Simulation summary

potassium tetrachloroaurate(III) [C2/c, #15]
functional: PBEsol
volume: 27.4 Å³ per atom
measured: KAuCl4 (P21/c): volume = 27.61 Å³/atom (diffraction)

Nb6CoRh [Pm-3, #200], 1:1 superlattice
functional: SevenNet-0 (machine-learned potential)
volume: 17.0 Å³ per atom

Ag2AlGaS4 [P2221], 2 + 2 superlattice
functional: r²SCAN
volume: 21.3 Å³ per atom

Mg2YAg [F-43m, #216]
functional: PBEsol
volume: 21.6 Å³ per atom

Ta5VPdAu [Pmm2, #25], 3:3 superlattice
functional: r²SCAN
volume: 17.0 Å³ per atom

copper indium telluride [Pmn2_1, #31]
functional: optB88-vdW
volume: 32.3 Å³ per atom
measured: CuInTe2 (I-42d): volume = 29.33 Å³/atom (diffraction)

lanthanum sesquisulfide [P2_1/m, #11]
functional: r²SCAN
volume: 27.2 Å³ per atom
measured: La2S3 (Pnma): volume = 25.78 Å³/atom (diffraction)

TiNbC [P3m1], 3 + 3 superlattice
functional: r²SCAN
volume: 13.7 Å³ per atom

CoRhIn4 [Pmmm, #47], 1:1 superlattice
functional: r²SCAN
volume: 20.3 Å³ per atom

Zn2SiGeP4 [Pc, #7], 2:2 superlattice
functional: PBEsol
volume: 19.4 Å³ per atom

SrZnPF [P4/nmm, #129]
functional: r²SCAN
volume: 18.2 Å³ per atom
measured: volume = 18.31 Å³/atom (diffraction)

Mg2Ag2AsP [P4/nmm], 4 + 4 superlattice
functional: HSE06
volume: 18.4 Å³ per atom

YAuCd [P4/mmm]
functional: r²SCAN
volume: 22.3 Å³ per atom

ordered Zn0.5Cd0.5Se [R3m, #160], 1:1 superlattice
functional: BLYP
volume: 28.4 Å³ per atom

Mg2YSiGe [Cmme], 2 + 2 superlattice
functional: PET-OMat-S (machine-learned potential)
volume: 20.8 Å³ per atom

Mg4ZnSiAl4 [Pmmm, #47], 1:1 superlattice
functional: HSE06
volume: 18.3 Å³ per atom